Computed values

| Compound | Symmetry | System | Method | Calculated direct band gap [eV] | experiment |
|---|---|---|---|---|---|
| ordered CaAs₀.₂₅P₂.₇₅ | P1 | +2% biaxial strain parallel to (100) | GW (G0W0 from PBE) | 1.911 | - |
| BiOF | R-3m | - | PBEsol+SOC | 2.869 | BiOF (P4/nmm): band gap = 3.4 eV |
| MgGeN2 | I-42d | - | LDA | 2.808 | MgGeN2 (Pna21): band gap = 4.28 eV (film, optical transmittance) |
| CaO₂ | Immm | - | vdW-DF2 | 2.053 | - |